Simulation summary

When Hf2ZrTiO8 (Pmm2) is calculated with PBEsol, the a-axis lattice constant is 3.936 Å, the cell length b is 6.329 Å, the c is 9.433 Å, the density is 4.410 g/cc and the average nearest-neighbour interatomic distance is 1.931 Å.

When Al1 Co4 Mn3 (Fmmm, no. 69) is calculated with r²SCAN, the a-axis lattice constant is 5.657 Å, the cell length b is 5.661 Å, the c is 11.38 Å, the density is 7.790 g/cc and the average nearest-neighbour interatomic distance is 2.442 Å.

When Mg2 N4 Si1 Ti1 (Pmn2₁, no. 31) (+1.5% biaxial strain in the (001) plane) is calculated with HSE06, the a-axis lattice constant is 6.459 Å, the cell length b is 5.768 Å, the c is 4.961 Å, the density is 3.245 g/cc, the average nearest-neighbour interatomic distance is 1.845 Å and the shortest Mg nearest-neighbour distance is 2.043 Å.

As measured, GeO2 (amorphous, vitreous) has a density of 3.637 g/cm³ (298 K). When alpha-PbO2-type GeO₂ is calculated with PBEsol, the a-axis lattice constant is 4.328 Å, the cell length b is 5.349 Å, the c is 4.793 Å, the density is 6.264 g/cc and the average nearest-neighbour interatomic distance is 1.877 Å.

When Cd3 Mg1 S6 Zn2 (P3m1, no. 156) (-2% biaxial strain in the (11-20) plane) is calculated with HSE06, the a-axis lattice constant is 3.987 Å, the c is 19.42 Å, the density is 4.167 g/cc, the average nearest-neighbour interatomic distance is 2.422 Å, the shortest Cd nearest-neighbour distance is 2.498 Å and the distance from cadmium to the furthest atom in its first coordination sphere is 2.528 Å.

We ran r²SCAN on Nb2CoCu (I4/mmm) (+1.5% uniaxial strain along [110]) and found that its a-axis lattice constant is 3.850 Å, its c is 15.64 Å, its density is 8.831 g/cc, its average nearest-neighbour interatomic distance is 2.572 Å, its shortest Nb nearest-neighbour distance is 2.499 Å and its distance from niobium to the furthest atom in its first coordination sphere is 3.013 Å.

In experiments on C4Cl6Ge2O4Ru (P21/c), b = 10.025 Å (X-ray diffraction, on the paper's own axes). We ran HSE06+D3 on C4Cl6Ge2O4Ru (P21/c) (at 3 GPa) and found that its a-axis lattice constant is 7.958 Å, its cell length b is 9.530 Å, its c is 11.02 Å, its density is 2.950 g/cc, its average nearest-neighbour interatomic distance is 1.659 Å and its shortest O nearest-neighbour distance is 1.129 Å.

When Al4 Ge1 S10 Zr1 (Amm2, no. 38) (-1% biaxial strain in the (100) plane) is calculated with r²SCAN, the a-axis lattice constant is 11.80 Å, the cell length b is 4.727 Å, the c is 11.72 Å, the density is 3.007 g/cc, the average nearest-neighbour interatomic distance is 2.362 Å and the shortest Ge nearest-neighbour distance is 2.262 Å.

When Hf1 Te8 Ti1 Zr2 (P2/m, no. 10) (at 8 GPa) is calculated with r2SCAN+D3(BJ), the a-axis lattice constant is 6.482 Å, the cell length b is 3.733 Å, the c is 12.47 Å, the density is 7.869 g/cc, the average nearest-neighbour interatomic distance is 2.783 Å and the shortest Hf nearest-neighbour distance is 2.791 Å.

We ran r²SCAN on CsCr5Te8 (C2/m) (at 0.5 GPa) and found that its a-axis lattice constant is 20.55 Å, its cell length b is 4.008 Å, its c is 9.767 Å, its density is 6.024 g/cc, its average nearest-neighbour interatomic distance is 2.802 Å and its mean distance between the Te site and its first-shell neighbors is 2.763 Å.

As measured, Cu1 Nd2 O4 (tetragonal T' structure, I4/mmm) at ambient pressure has a = 3.944, c = 12.169 Å (single crystal, neutron diffraction). As measured, Cu1 Nd2 O4 (tetragonal, I4/mmm) at ambient pressure has a density of 7.3 g/cm³. We ran PBEsol on Cu1 Nd2 O4 (I4/mmm, no. 139) (at 6 GPa) and found that its a-axis lattice constant is 3.859 Å, its c is 11.54 Å, its density is 8.041 g/cc, its average nearest-neighbour interatomic distance is 2.128 Å, its shortest O nearest-neighbour distance is 1.930 Å and its distance from oxygen to the furthest atom in its first coordination sphere is 2.276 Å.

When C3H9In (P42/n) is measured, a = 13.045, c = 6.278 Å (100 K, diffraction). When C₃H₉In (P4₂/n, no. 86) is calculated with rVV10, the a-axis lattice constant is 12.99 Å, the c is 6.100 Å, the density is 2.064 g/cc, the average nearest-neighbour interatomic distance is 1.181 Å, the shortest H nearest-neighbour distance is 1.094 Å and the distance from hydrogen to the furthest atom in its first coordination sphere is 1.099 Å.

When In1 Sn1 (P-6m2, no. 187) is calculated with r²SCAN, the a-axis lattice constant is 3.273 Å, the c is 17.45 Å, the density is 7.190 g/cc and the average nearest-neighbour interatomic distance is 3.273 Å.

When Co3 Ni4 Pd1 (C2/m, no. 12) is calculated with PBEsol, the a-axis lattice constant is 7.942 Å, the cell length b is 3.499 Å, the c is 7.025 Å, the density is 9.808 g/cc, the average nearest-neighbour interatomic distance is 2.432 Å and the conventional unit-cell parameter β is 116.0 degrees.

We ran PBEsol on Ga1 Pt1 V1 (Cmcm, no. 63) and found that its a-axis lattice constant is 4.329 Å, its cell length b is 7.536 Å, its c is 5.239 Å, its density is 12.27 g/cc, its average nearest-neighbour interatomic distance is 2.543 Å and its shortest Pt nearest-neighbour distance is 2.504 Å.

We ran r2SCAN+D3(BJ) on Bi3 S1 Sb1 Te5 (R3m, no. 160) and found that its a-axis lattice constant is 4.302 Å, its c is 61.25 Å, its density is 7.198 g/cc and its average nearest-neighbour interatomic distance is 3.013 Å.

We ran HSE06+D3 on C1 O2 (Pbcn, no. 60) (remark: doubtful: two programs disagree under rVV10) and found that its a-axis lattice constant is 4.875 Å and its cell length b is 6.435 Å.

We ran r²SCAN on TiNbNi2Zn2 (P-3m1) (+1.5% biaxial strain in the (0001) plane) and found that its a-axis lattice constant is 4.318 Å, its c is 5.088 Å, its density is 7.862 g/cc, its average nearest-neighbour interatomic distance is 2.511 Å, its shortest Zn nearest-neighbour distance is 2.494 Å and its distance from zinc to the furthest atom in its first coordination sphere is 2.819 Å.

We ran HSE06 on Pb2 S5 Zn3 (R3m, no. 160) (at 1.5 GPa) and found that its a-axis lattice constant is 3.885 Å, its c is 55.94 Å, its density is 5.252 g/cc, its average nearest-neighbour interatomic distance is 2.427 Å, its shortest Zn nearest-neighbour distance is 2.320 Å and its distance from zinc to the furthest atom in its first coordination sphere is 2.456 Å.

When In6AlP3As4 (R3m) is calculated with r²SCAN, the a-axis lattice constant is 3.890 Å, the c is 68.24 Å, the density is 6.176 g/cc and the average nearest-neighbour interatomic distance is 2.744 Å.

We ran r²SCAN on C3 N3 Nb5 W1 (P3m1, no. 156) and found that its a-axis lattice constant is 2.979 Å, its c is 17.21 Å, its density is 9.118 g/cc and its average nearest-neighbour interatomic distance is 2.209 Å.

When Ag1 Al3 Ti1 (P3m1, no. 156) is calculated with r²SCAN, the a-axis lattice constant is 4.335 Å, the c is 5.535 Å, the density is 4.362 g/cc, the average nearest-neighbour interatomic distance is 2.630 Å, the shortest Al nearest-neighbour distance is 2.574 Å and the distance from aluminum to the furthest atom in its first coordination sphere is 3.106 Å.

Measurements on C6H14N4O6 (P21/c) find a = 5.143, b = 10.55, c = 10.31 Å (single crystal, 295 K, single-crystal X-ray diffraction, on the paper's own axes). We ran HSE06+D3 on C₆H₁₄N₄O₆ (P2₁/c, no. 14) (+1.5% biaxial strain in the (100) plane) and found that its a-axis lattice constant is 4.931 Å, its cell length b is 10.56 Å, its c is 10.32 Å, its density is 1.518 g/cc, its average nearest-neighbour interatomic distance is 1.102 Å and its shortest C nearest-neighbour distance is 1.086 Å.

We ran r²SCAN on Mo2 V3 (R-3m, no. 166) and found that its a-axis lattice constant is 4.246 Å, its c is 13.62 Å, its density is 8.078 g/cc and its average nearest-neighbour interatomic distance is 2.599 Å.

In the lab, C6H8O4 (P1) shows a = 4.558, b = 4.747, c = 8.15 Å (293 K, X-ray diffraction, on the paper's own axes). When C₆H₈O₄ (P1, no. 1) is calculated with HSE06+D3, the a-axis lattice constant is 4.436 Å, the cell length b is 4.624 Å, the c is 8.106 Å, the density is 1.523 g/cc, the average nearest-neighbour interatomic distance is 1.093 Å and the shortest O nearest-neighbour distance is 0.975 Å.

When ZrTiIr (Imma) (+1% biaxial strain in the (001) plane) is calculated with r²SCAN, the a-axis lattice constant is 5.433 Å, the cell length b is 5.569 Å, the c is 7.024 Å, the density is 10.36 g/cc, the average nearest-neighbour interatomic distance is 2.723 Å and the shortest Ir nearest-neighbour distance is 2.620 Å.

When C1 Co3 Cu1 Lu1 (P6/mmm, no. 191) is calculated with r²SCAN, the a-axis lattice constant is 4.945 Å, the c is 6.615 Å, the density is 10.13 g/cc, the average nearest-neighbour interatomic distance is 2.166 Å, the shortest Lu nearest-neighbour distance is 2.790 Å and the distance from lutetium to the furthest atom in its first coordination sphere is 3.308 Å.

Experimentally, C1 S14 (rhombohedral, R-3m) at ambient pressure has a = 10.668, c = 11.551 Å (single crystal, X-ray diffraction). We ran r2SCAN+D3(BJ) on C1 S14 (R-3m, no. 166) (at 1.5 GPa) and found that its a-axis lattice constant is 10.39 Å, its c is 11.17 Å, its density is 2.200 g/cc, its average nearest-neighbour interatomic distance is 1.953 Å, its shortest C nearest-neighbour distance is 1.551 Å and its distance from carbon to the furthest atom in its first coordination sphere is 1.551 Å.

We ran PBEsol on Ni13 Pd3 (P-6m2, no. 187) and found that its a-axis lattice constant is 5.035 Å, its c is 8.205 Å, its density is 9.978 g/cc, its average nearest-neighbour interatomic distance is 2.465 Å, its shortest Pd nearest-neighbour distance is 2.518 Å and its distance from palladium to the furthest atom in its first coordination sphere is 2.564 Å.

When Al1 As6 Ga1 In4 (Cm, no. 8) (+0.8% biaxial strain in the (001) plane) is calculated with r²SCAN, the a-axis lattice constant is 18.55 Å, the cell length b is 4.245 Å, the c is 8.386 Å, the density is 5.196 g/cc, the average nearest-neighbour interatomic distance is 2.565 Å and the shortest In nearest-neighbour distance is 2.626 Å.

We ran PBEsol on Cd5 Mg1 S2 Te4 (P3m1, no. 156) and found that its a-axis lattice constant is 4.429 Å, its c is 21.66 Å, its density is 5.237 g/cc and its average nearest-neighbour interatomic distance is 2.649 Å.

When Ni1 O1 S2 Sr1 (Cmcm, no. 63) is calculated with r²SCAN, the a-axis lattice constant is 5.144 Å, the cell length b is 11.74 Å, the c is 5.673 Å, the density is 4.389 g/cc and the average nearest-neighbour interatomic distance is 2.221 Å.